Crystal, Space group, experimental value, Functional, V/N [Å^3/atom]
wurtzite aluminum antimonide, -, AlSb (F-43m): volume = 28.86 Å³/atom (diffraction), PET-MAD-S 1.6 (machine-learned potential), 30
MgScB4, Immm, -, DFT (PBE), 10
zinc-blende Si0.5Ge0.5, -, -, DFT (PBE), 22
ordered Cs0.5Rb0.5Br, P4/mmm, -, r2SCAN meta-GGA, 38
KNbO3, Pm-3m, KNbO3 (P4mm): volume = 12.98 Å³/atom (diffraction), DFT (PBEsol), 13
ordered In0.5Ga0.5N, P-4m2, -, PET-MAD-S 1.6 (machine-learned potential), 13
β-silicon nitride, P63/m, volume = 10.42 Å³/atom (diffraction), PET-OMAD-S+D3(BJ) (machine-learned potential), 10
PbSi5GeC5, Cm, -, DFT-LDA, 13
TiGeO4, P21/c, -, MACE-MPA-0+D3(BJ) (machine-learned potential), 10
CdZnSSe, P3m1, -, Stillinger-Weber (force field), 24
SnGeTe2, Cm, -, MACE-MPA-0 (machine-learned potential), 31
ordered Ge0.5Si0.5P, Cm, -, DFT (PBEsol), 17
CoNi2Si6, Immm, -, MACE-MPA-0 (machine-learned potential), 13
HfZr2N4, Imma, -, revPBE, 14
InGaSeTe, Cm, -, PET-MAD-S 1.6+D3(BJ) (machine-learned potential), 31
ZnGeN2 (zinc germanium nitride), R3m, ZnGeN2 (Pna21): volume = 11.40 Å³/atom (diffraction), DFT (PBEsol), 12
WTi3C4, R-3m, -, MACE-MPA-0 (machine-learned potential), 10
3R-silver indium oxide, -, volume = 14.63 Å³/atom (diffraction), DFT (PBE), 15
Ta2Nb3VN6, P3, -, BLYP, 12
CoSnO3 (cobalt metastannate), R-3, -, PET-OMat-S (machine-learned potential), 12
BiAlO3, R3m, -, DFT (PBE), 12
CdMgZnO3, P1, -, DFT (PBEsol), 13
Zr2NbWC4, P-1, -, DFT (PBEsol), 12
SnGeO4, P21/c, -, DFT (PBEsol), 10